Simulation summary

1. CH8N4O4S in No. 2, pressurized to 1.5 GPa: HSE06+D3(BJ) theoretical electronic band gap 7.02 eV
2. Co3PdPt in No. 44: MACE-MPA-0 (machine-learned potential) (remark: without LO-TO splitting) highest-frequency Γ mode without LO–TO splitting 204 1/cm
3. P in R-3m: MN12-SX electron band mass 0.45 m₀; vs expt.: P (black phosphorus, Cmce): electron mass = 0.291 m_e (single crystal, cyclotron mass, field perpendicular to ac plane, 1.3-3.2 meV, cyclotron resonance)
4. Bi2GaPb in No. 225: LAK formation energy per atom 0.28 eV/atom
5. Mg3Zn3S4Se2 in P3m1, -2% uniaxial strain along [1-100]: HSE06 mean atomic volume 22.2 A^3/atom
6. AlInIr2Mg2Ti2 in No. 115, (001)-plane biaxial strain: -1%: HSEsol optical absorption threshold at 10 per micron 1.857 eV, reflectance at 589 nm 53.37 %, 589 nm refractive index 6.065, imaginary part of the refractive index at 589 nm 1.452, 193 nm refractive index 1.706, imaginary part of the refractive index at 193 nm 2.767
7. rhombohedral aluminium carbide: SevenNet-0 (machine-learned potential) mean atomic volume 11.7 A^3/atom; vs expt.: volume = 11.42 Å³/atom (diffraction)
8. Nb10Pb7 in P-31m: LDA (remark: doubtful: it includes the strain energy of another functional's geometry) formation energy per atom 0.31 eV/atom